* cubic diamond (C), (111) facet, 6.2 Å film, hydrogen-capped: HSE06 theoretical bandgap energy 3.65 eV [experiment: bulk C (diamond, Fd-3m): band gap 5.5 eV]